Calculated properties

Compound  Symmetry  Case  Theory  Remark  Result  experiment
LiHfCoGe  F-43m, No. 216  lattice parameters set to LiHfIrGe values  MACE-MPA-0 (machine-learned potential)  -  polycrystalline P-wave velocity 3.878 km/s; aggregate shear-wave velocity VS 2.309 km/s; Debye temperature from elastic constants 307.6 K  -
Na2PbGe2Te4  C2/m, No. 12  -  SevenNet-0 (machine-learned potential)  without LO-TO splitting  highest-frequency Γ mode without LO–TO splitting 146 cm⁻¹  -
In2S2Se  I41md, No. 109  -  r²SCAN  doubtful: it includes the strain energy of another functional's geometry  formation energy per atom -0.72 eV atom⁻¹  -
MnIr4Al5  P4/mmm  -  SevenNet-0 (machine-learned potential)  -  G_VRH 29.87 GPa; Hill Young's modulus EH 84.10 GPa; elastic tensor component C11 176.6 GPa; elastic tensor component C12 146.3 GPa; elastic tensor component C13 138.8 GPa; elastic tensor component C33 166.7 GPa  -
silver aluminate (AgAlO2)  P63/mmc, No. 194  applied [0001]–[11-20] shear of +4.5%  HSE  -  calculated direct gap Eg,dir 4.204 eV; strain energy 1.217 meV per atom; tangential stress 0.767 GPa  -
RhNi6Au  P4/mmm, No. 123  -  r²SCAN  doubtful: it includes the strain energy of another functional's geometry  formation energy per atom 0.05 eV atom⁻¹  -
C4H14I2CoN2O6  P21/c, No. 14  -  GGA-PBEsol  -  average distance from the I site to its 5 nearest neighbors 2.671 angstrom  -
η-AuSn4  Ccce, No. 68  applied [001]–[100] shear of +3.6%  GGA-PBEsol  -  calculated band-gap energy 0.00 eV  -
C17H22B10  P-1  at 2 GPa  r²SCAN+D4  -  calculated direct gap Eg,dir 2.099 eV  -
Al7PAs2Sb4  R3m  at 4 GPa  mTASK  -  direction-averaged hole mass mh (harmonic mean) 0.330 m_0  -
silane (SiH4)  I-43m, No. 217  biaxially strained by -0.8% in the (111) plane  r²SCAN+rVV10  doubtful  direction-averaged hole mass mh (harmonic mean) 1.243 m_0  -
HfSn2S2Se4  Cm, No. 8  ε = +2.4% along [010], all other strain components zero  HSE06+D3  -  calculated direct gap Eg,dir 1.616 eV; strain energy 5.402 meV per atom; uniaxial tensile stress (negative in compression) 2.647 GPa  -
Cs2NaSbO4  I-4, No. 82  at 2 GPa  HSE06+BSE  -  exciton binding energy (lowest direct state) 1.345 eV; lowest dipole-allowed exciton energy 3.898 eV; refractive index at 589 nm including excitonic effects 1.858  -
anticotunnite lithium oxide  -  -  DFT-LDA  -  volume per atom 7.2 Å³/atom  Li2O (Fm-3m): volume = 8.22 Å³/atom (diffraction)
Sr2ScO3F  P4/nmm, No. 129  -  DFT-LDA  doubtful: it includes the strain energy of another functional's geometry  formation energy per atom -3.60 eV atom⁻¹  -
CaMgMnGa2  P4/mmm, No. 123  -  GGA-PBEsol  -  volume per atom 20.4 Å³/atom  -
scandium dioxide (ScO2)  I41/amd, No. 141  -  vdW-DF2  -  volume per atom 14.7 Å³/atom  -
IrMn  P4/mmm, No. 123  applied [110]–[001] shear of +1.2%  GGA-PBEsol  -  average nearest-neighbour interatomic distance 2.581 angstrom; d_min(Mn–first shell) 2.581 angstrom; d_max from Mn to its first coordination shell 2.660 angstrom  -
ZrNb3Se8  R-3m  +2.4% biaxial strain in the (0001) plane  r²SCAN+rVV10  -  unit-cell parameter a 7.290 angstrom; c lattice constant 19.05 angstrom; volumetric mass density 5.692 g/cm³; average nearest-neighbour interatomic distance 2.632 angstrom; d_min(Se–first shell) 2.626 angstrom; d_max from Se to its first coordination shell 2.683 angstrom  -
MgCuZn2O4  I-42m, No. 121  -  r²SCAN  -  average DOS within approximately ±0.2 eV of the Fermi level 0.606 states/eV per atom; spin polarization around the Fermi energy -99.91 %; largest atomic spin magnetic moment 0.602 μB  -
Sc2ZnS  Cmcm, No. 63  -  r²SCAN  -  volume per atom 18.6 Å³/atom  -
Be2Si2P3As  Pm, No. 6  P1 ordering, 50% unlike pairs  optB86b-vdW  doubtful: it includes the strain energy of another functional's geometry  relative energy E_rel (reference: C2 ordering) 72.65 meV per atom  -
Cs3In3P2  R-3m, No. 166  -  r²SCAN  -  volumetric mass density 4.954 g/cm³; average nearest-neighbour interatomic distance 3.154 angstrom; unit-cell parameter a 6.065 angstrom; c lattice constant 25.41 angstrom; average distance from the In site to its 2 nearest neighbors 2.861 angstrom  -
molybdenum monoarsenide (MoAs)  Cmcm, No. 63  lattice parameters set to NbAs values  GGA-PBEsol  -  average DOS within approximately ±0.4 eV of the Fermi level 0.787 states/eV per atom; G_VRH 48.07 GPa; Hill Young's modulus EH 128.8 GPa; νH 0.340; polycrystalline P-wave velocity 4.844 km/s; aggregate shear-wave velocity VS 2.383 km/s  -